Computed values

Ge₃SSeTe (space group P3m1), neutral V_S, 24-atom host supercell, chemical potentials taken from the elemental phases by MACE-MPA-0 (machine-learned potential) => defect formation energy 1.5 eV
V3B4 (space group Immm), (100) surface, 7.4 Å film by PET-MAD-S 1.6 (machine-learned potential) => surface energy 4.1 J/m2
NiFeTe₂ (space group P-3m1), (11-20) slab, t_film = 7.8 Å by DFT-PBE (remark: doubtful: it includes the strain energy of another functional's geometry) => surface energy 0.3 J/m2
BeLiAs (space group P4/nmm) by HSE06@PBE => calculated band gap 1.7 eV
hcp Mn, (0001) slab, t_film = 4.0 Å by DFT (LDA) (remark: doubtful) => calculated band gap 0.0 eV; vs expt.: bulk Mn (P4132): band gap = 0 eV (a metal, no gap)
1T-NiTe₂, neutral V_Ni, 27-atom host supercell by PBE+D3(BJ) => mean outward shift of the defect site's first shell of neighbours 0.103 Å, largest shift of a host atom 0.107 Å
In₃PSb₂ (space group Imm2) by PET-OMat-S (machine-learned potential) => energy of formation -0.1 eV/atom
CuCrS2 (space group R3m) by DFT-PBEsol => volume 16 Å³/atom; vs expt.: volume = 16.20 Å³/atom (4 K, diffraction)
Mn₃Ca₂O₈ (space group C2/m) by DFT-PBEsol (remark: not the ground state) => volume 11 Å³/atom; vs expt.: volume = 11.53 Å³/atom (diffraction)
rhombohedral Bi (space group R-3m), (11-20) slab, t_film = 11.3 Å by DFT-PBEsol => mean distance to the nearest neighbour 2.980 Å, distance between the film's outermost nuclei 8.732 Å, shortest distance between two atoms 2.916 Å
InSc₂YN₄ (space group I-4m2), neutral V_Y, 32-atom host supercell, chemical potentials taken from the elemental phases by PET-OMat-S+D3(BJ) (machine-learned potential) => defect formation energy 9.1 eV
ScSbSeTe₂, neutral Sb_Sc in a sheet, 35-atom host supercell by DFT-PBEsol => calculated widest gap near the Fermi level 0.956 eV, calculated gap between filled and empty levels 0.956 eV
WSi₂ (space group Immm), (100) biaxial strain, ε_∥ = -0.5% by DFT-PBE => density of states within about 0.4 eV of the Fermi level 0.130 states/eV per atom
SnCs₂BrCl₂I₃ (space group Cm) by DFT-PBE => volume 43 Å³/atom
W4Te3Se5, sheet by DFT-PBE (remark: doubtful: it includes the strain energy of another functional's geometry) => energy of mixing from WTe2 and WSe2 as such sheets 10.83 meV/atom
pyrite-type PdAs₂ by DFT-PBEsol => energy of formation -0.3 eV/atom
ordered Sn₀.₅Ge₂.₅N₄ (space group Pm), neutral Cuᵢ, 28-atom host supercell, chemical potentials taken from the elemental phases by PET-OMat-S (machine-learned potential) => defect formation energy 1.5 eV
SnS (space group Pnma), (010) slab, t_film = 8.0 Å by DFT (LDA) => surface energy 0.6 J/m2
PdPtGeSi (space group Pmn2₁) by MACE-MPA-0 (machine-learned potential) => volume 16 Å³/atom
BiSbTe₃ (space group R3m), 2D slab, 2-layer stack by r²SCAN+D3(BJ) => mean distance to the nearest neighbour 3.056 Å, height between the outermost atoms 17.88 Å, mean spacing of the layers 10.43 Å
Ti3Nb2N5 (space group C2/m), C substituting for N (site 3 of 3), 1 in 15 by vdW-DF-cx => density of states within about 0.4 eV of the Fermi level 0.407 states/eV per atom
ordered In₀.₂₅Al₀.₇₅Sb (space group Pmm2), neutral In_Al (site 2 of 2), 32-atom host supercell by HSE06@PBE => calculated widest gap near the Fermi level 1.427 eV, calculated gap between filled and empty levels 1.427 eV
InGa5P3As3 (space group P31m) by PET-OMat-S (machine-learned potential) => bulk modulus 62 GPa
Pt₇Ir (space group Cmmm) by DFT-r2SCAN => density of states within about 0.4 eV of the Fermi level 1.391 states/eV per atom
Ta₂TiN₃ (space group I4/mmm), neutral V_N (next to 5 Ta and 1 Ti), 30-atom host supercell, chemical potentials taken from the elemental phases by PET-OMat-S (machine-learned potential) => defect formation energy 1.2 eV
NbTa₂TiC₄ (space group P2/m), Hf_Ta (site 2 of 2), with 25% hafnium by DFT-PBE => lattice constant a 5.465 Å, lattice constant b 3.161 Å, lattice constant c 5.478 Å, mean distance from the doped site to its 6 nearest neighbours 2.255 Å, change in volume per atom 1.386 %
MoPt2Si3 (space group Pmc21), Pd substituting for Pt (5-fold site), 25% Pd by SCAN => density of states within about 0.4 eV of the Fermi level 0.192 states/eV per atom
ordered SnSSe₀.₂₅Te₀.₇₅ (space group R3m) by DFT-PBEsol => lattice constant a 7.647 Å, lattice constant c 19.25 Å
ordered In₀.₈Ga₀.₂As₀.₄Sb₀.₆ (space group R3m), (11-20) slab, t_film = 6.7 Å by DFT-PBEsol => surface energy 0.5 J/m2
CuCrTe2 (space group P-4m2), sheet, 2 layers by rev-vdW-DF2 => density of states within about 0.2 eV of the Fermi level 0.633 states/eV per atom, spin polarisation near the Fermi level 99.95 %, largest spin moment on one atom 2.992 μB
CrSiTe₃, neutral Cr_Si in a sheet, 30-atom host supercell by DFT-PBEsol (remark: doubtful) => electron affinity 4.8 eV
Mo₂WNb₂ (space group R-3m), (0001) slab, t_film = 9.2 Å by DFT-PBEsol => surface energy 3.5 J/m2